compound, space group, case, method, remark, result, experiment
MgAl2Se4, I-42m, "+3% biaxial strain in the (001) plane, other dimensions held", GW (G0W0 from r²SCAN), -, calculated minimum direct band gap 3.594 eV, -
AuRb2F, Cmcm, -, CAM-B3LYP, -, calculated minimum direct band gap 3.042 eV, -
GaB2P3, P3m1, -, GW (G0W0 from r²SCAN), -, calculated minimum direct band gap 2.131 eV, -
Li2GeMoN4, I-4, +2% biaxial strain in the (001) plane, optB88-vdW, -, calculated minimum direct band gap 1.677 eV, -
CdAs2, I4122, -, PBEsol, -, calculated minimum direct band gap 0.818 eV, -
Sn3BaTe4, Cmmm, -, PBE0, -, calculated minimum direct band gap 1.132 eV, -
Pt2ZrS2Se4, P3m1, -, vdW-DF, -, calculated minimum direct band gap 0.793 eV, -
Al8P4As3Sb, P3m1, -, HISS+SOC, -, calculated minimum direct band gap 1.341 eV; orientationally averaged effective hole mass (harmonic average) 0.268 m₀, -
BiGaO2S, P4mm, -, HSE06, -, calculated minimum direct band gap 3.418 eV; orientationally averaged effective hole mass (harmonic average) 0.686 m₀, -
TiSn4S4Se6, P3m1, at 4 GPa, CAM-B3LYP, -, calculated minimum direct band gap 3.444 eV, -
Cd2HgBeS4, R3m, -, r2SCAN, -, calculated minimum direct band gap 1.271 eV, -
Zn2SeTe, R3m, -, DD-RSH-CAM, -, calculated minimum direct band gap 1.723 eV, "ZnSe0.5Te0.5 (alloy, F-43m): band gap 2.12 eV"
SrSiN2, Cmce, on the lattice of BaSiN2, HSE06, -, calculated minimum direct band gap 3.435 eV, "unstrained SrSiN2 (P21/c): band gap 4.2 eV (powder, diffuse reflectance)"
ReBa2H7, Cm, +1.6% biaxial strain in the (001) plane, HSE06, -, calculated minimum direct band gap 2.645 eV, -
zinc-blende SiGe, -, +1.2% shear strain between [001] and [110], HSE06, -, calculated minimum direct band gap 2.554 eV; strain energy 0.740 meV/atom; shear stress τ 0.932 GPa, -
ScZnCsF6, P312, -, LDA, -, calculated minimum direct band gap 5.423 eV, -
TaLi7O6, R3, -, HSE06, -, calculated minimum direct band gap 5.946 eV, -
GeSi2, P-3m1, -3% biaxial strain in the (0001) plane, GFN1-xTB (tight binding), doubtful: the gap is so narrow that the bands may be crossed or inverted, calculated minimum direct band gap 0.661 eV, -
LuLaSe3, Pnma, -, BLYP, -, calculated minimum direct band gap 1.788 eV, -
Mg2STe, I-42d, -, MVS, -, calculated minimum direct band gap 3.583 eV, -
RhLi2CsCl6, R-3, at 6 GPa, N12-SX, -, calculated minimum direct band gap 3.971 eV, -
Zn2PbCs2Se4, C2/m, -, HSE06, -, calculated minimum direct band gap 2.349 eV, -
V2O5, P-1, -, DD-r²SCANH, -, calculated minimum direct band gap 3.878 eV, "V2O5 (Pmmn): smallest direct gap 2.3 eV (powder, diffuse reflectance)"
HfMgNa2Te4, P2/m, -, PBEsol, -, calculated minimum direct band gap 0.214 eV, -